First-principles data

Crystal; Symmetry; System; Method; Atomic volume [Å^3/atom]; experiment
Hf2Ge; I4/mcm; -; HSE12s; 19; -
barium magnesium germanide BaMgGe; P4/nmm; -; AM05; 28; volume = 28.42 Å³/atom (diffraction)
lanthanum aluminum fluoride LaAlF₆; R3̄; -; SevenNet-l3i5 (machine-learned potential); 17; -
rubidium lithium bismuth antimonide Rb₄Li₂BiSb; Amm2; +3% uniaxial strain along [001]; rev-vdW-DF2; 42; -
palladium aluminum antimonide PdAlSb; F4̄3m; -; r²SCAN; 20; -
hafnium copper sulfide HfCu₃S₄; P4̄3m; -; PBEsol; 20; -
magnesium calcium fluoride MgCa₂F₆; P3̄1m; -; PBEsol; 13; -
Hg₄Zn₃Se₂Te₅; R3m; -; PBEsol; 30; -